formula & space group & case & method & remark & result & experiment \\
\hline
tetragonal IP$_{2}$S$_{4}$Sc & P4/mmm, no. 123 & at 4.5 GPa & PET-MAD-S 1.6 (machine-learned potential) & - & mean atomic volume 22.9 Å3/atom & - \\
cubic MoTiV$_{4}$ & F$\bar{4}$3m, no. 216 & - & PET-OMAD-S (machine-learned potential) & without LO-TO splitting & highest Γ-point phonon frequency 402 cm-1 & - \\
PdNi3GeSi3 & Pm & - & r2SCAN & - & ρ 7.014 g/cc; ⟨d$_{NN}$⟩ 2.308 Å; unit-cell edge length a 5.299 Å; cell length b 3.373 Å; unit-cell parameter c 5.821 Å; lattice parameter β (conventional cell) 90.48 deg & - \\
tetragonal O$_{6}$Sn$_{5}$Zn & P4mm, no. 99 & - & r2SCAN+D3(BJ) & - & E$_{form}$ -1.38 eV/atom & - \\
WSSe & P-3m1 & +1.5% uniaxial strain along [11-20], other dimensions held & PBE+D3(BJ) & - & ⟨d$_{NN}$⟩ 2.451 Å; shortest center-to-vertex distance in the S coordination polyhedron 2.412 Å; d$_{max}$ from S to its first coordination shell 2.422 Å & - \\
cubic GeO$_{3}$Sn & Pm$\bar{3}$m, no. 221 & on the lattice of GeTiO3 & PBEsol & - & calculated smallest valence-to-conduction band gap at the same k-point 2.365 eV & - \\
rhombohedral ordered Li$_{0.8}$Na$_{0.2}$F & R$\bar{3}$m, no. 166 & - & PBE & - & mean atomic volume 9.2 Å3/atom & - \\
C15 Al$_{2}$Y & - & -1% biaxial strain in the (001) plane & PBE & without LO-TO splitting & highest Γ-point phonon frequency 394 cm-1 & - \\
chromium aluminum chloride CrAlCl6 & R3 & - & LDA & - & maximum atom-resolved spin moment 2.845 μB & - \\
monoclinic BiNaO$_{2}$ & C2/c, no. 15 & +1.5% uniaxial strain along [001] & PBE & - & unit-cell edge length a 7.357 Å; cell length b 7.265 Å; unit-cell parameter c 6.072 Å; ρ 6.782 g/cc; ⟨d$_{NN}$⟩ 2.228 Å; shortest center-to-vertex distance in the Bi coordination polyhedron 2.142 Å & BiNaO2 (C2/c): a = 7.392, b = 7.255, c = 5.882 Å (diffraction, on the paper's own axes) \\
LiLaBi2 & P4/nmm & -1.5% uniaxial strain along [110] & r2SCAN & - & mean atomic volume 28.6 Å3/atom & - \\
Ta2Ru2Ni3Si8 & R3m & +0.5% biaxial strain in the (0001) plane & MACE-MPA-0 (machine-learned potential) & - & strain energy E$_{s}$ 0.291 meV atom⁻¹; mean in-plane stress σ$_{∥}$ (positive = tensile) 0.608 GPa & - \\
ordered MoS$_{0.5}$Se$_{1.5}$ & - & nanosheet, +4% uniaxial strain along a shortest lattice vector, other dimensions held & Stillinger-Weber (force field) & - & strain energy E$_{s}$ 15.16 meV atom⁻¹; σ$_{2D}$ (uniaxial, tensile positive) 3.805 N/m & - \\
hexagonal BSi$_{2}$Ti$_{6}$ & P$\bar{6}$2m, no. 189 & +0.8% biaxial strain in the (0001) plane & WC & - & calculated E$_{gap}$ 0.00 eV & - \\
rhombohedral C$_{3}$Zn$_{4}$ & R$\bar{3}$m, no. 166 & - & LDA & - & mean density of states in a window of roughly ±0.2 eV centred on E$_{F}$ 0.610 states/eV per atom & - \\
tetragonal CoF$_{4}$Pb & I4/mcm, no. 140 & - & PBE+U & - & calculated lowest unoccupied minus highest occupied band energy on the Brillouin-zone sampling grid (can exceed the band gap, 0 if smaller than 0.1 eV) 2.65 eV & - \\